Formula; Space group; System; Theory; Remark; Result; expt.
InLiP2O7; P21, #4; Mg_Li defect, substitution level 1/6; r2SCAN+D4; doubtful: the cell isn't fully relaxed; "net spin magnetization integrated over the cell 1 Bohr magnetons; largest on-site spin moment 0.293 Bohr magnetons"; -
Li2TiTeO6; R3; -; PBE0; -; calculated band gap E_g 5.39 eV; Li2TiTeO6 (Pnn2): band gap = 3.67 eV
pyrochlore iridate Ir2Y2O7; -; Cl_O defect (next to 2 Ir), substitution level 1/28; HSE; -; density of states within about 0.4 eV of the Fermi energy 0.279 states/eV per atom; -
Au4In2Sb; P21/m; neutral In interstitial, 28-atom cell, from the pure elements; GGA-PBEsol; -; E_f 0.96 eV; -
AlCo3Sc2; -; (10-10)-oriented film, thickness ≈ 9 Å, indices referred to the ordered cell; HSE; doubtful; electron work function 3.56 eV; -
Al2Mo3Nb3C4; P3m1, #156; neutral V_Al defect (next to 6 Al and 6 Mo), periodic cell with 48 atoms; GGA-PBEsol; -; density of states within about 0.4 eV of the Fermi energy 0.470 states/eV per atom; -
Sc3SiN; P4/mbm, #127; -; GGA-PBEsol; -; average volume per atom 15.9 Å^3/atom; -
ScBi2YO6; P1, #1; -; HSE; -; calculated band gap E_g 3.74 eV; -
NiTa2F12; P-1; sheet, 1 layer; rVV10; -; conduction band minimum below the vacuum level 6.25 eV; -
4H-GeC; -; -; PET-MAD-S 1.6+D3(BJ) (machine-learned potential); -; average volume per atom 11.8 Å^3/atom; -
ZnAu3Ba4; Pmm2, #25; In_Zn defect, substitution level 1/4; r²SCAN; -; density of states within about 0.4 eV of the Fermi energy 0.734 states/eV per atom; -
(0001) CrSi2-type TaGe2 surface; -; thickness t = 11.2 Å; GGA-PBEsol; -; electron work function 4.41 eV; -
ordered W1.5Mo1.5Ni; P4mm, #99; neutral Ni_Mo defect (next to 6 Mo, 4 Ni and 2 W), periodic cell with 32 atoms; HSE; -; density of states within about 0.4 eV of the Fermi energy 0.640 states/eV per atom; -
SO3; P21/c, #14; H_O defect (site 1 of 3), substitution level 1/24; LDA; -; "net spin magnetization integrated over the cell 1 Bohr magnetons; largest on-site spin moment 0.392 Bohr magnetons"; -
wurtz-stannite HgCu2SiSe4; -; Co_Cu defect, substitution level 1/8; r²SCAN; -; "unit-cell parameter a 8.033 angstrom; b 6.798 angstrom; unit-cell edge length c 6.611 angstrom; average distance from the dopant site to its 4 nearest neighbors 2.415 angstrom; relative change in volume per atom 0.152 %"; -
B1 ScS; -; Re_Sc defect, substitution level 1/16; TPSS; doubtful: it includes the strain energy of another functional's geometry; substitution energy E_sub 5.31 eV; -
W3NbSe6Te2; Pm, #6; Ta_W defect (site 1 of 3), substitution level 1/6; r2SCAN+rVV10+SOC; doubtful: it includes the strain energy of another functional's geometry; substitution energy E_sub -1.09 eV; -
Pd3Se4; R-3m, #166; -; HSE; -; density of states within about 0.4 eV of the Fermi energy 0.307 states/eV per atom; -
GaFe3Ta2; P63/mmc, #194; Al_Ga defect, substitution level 1/6; GGA-PBEsol; -; "density of states within about 0.4 eV of the Fermi energy 0.890 states/eV per atom; spin polarisation in the vicinity of the Fermi level 5.82 %; net spin magnetization integrated over the cell 26.22 Bohr magnetons; largest on-site spin moment 1.557 Bohr magnetons"; -
RbAg2FeV2O8; P-3; neutral Fe interstitial, 42-atom cell, from the pure elements; vdW-DF-C09; "not the ground state; doubtful: it includes the strain energy of another functional's geometry"; E_f 1.41 eV; -
Al5Cu4Rh; -; (110)-oriented film, ~9 Å slab cut parallel to {310} of the cubic parent structure, with Co occupying the outermost Cu sites; HSEsol; -; calculated band gap E_g 0.00 eV; -
Pd2B; Pnnm, #58; W_Pd defect, substitution level 1/16; r2SCAN+SOC; doubtful: it includes the strain energy of another functional's geometry; substitution energy E_sub 2.28 eV; -
B20 AlPd; -; Li_Pd defect, substitution level 1/16; HSE; doubtful; substitution energy E_sub 1.48 eV; -
(100) Rb2AsOF5 surface; I4mm, #107; thickness t = 11.8 Å; r²SCAN; -; surface formation energy 0.18 J/m²; -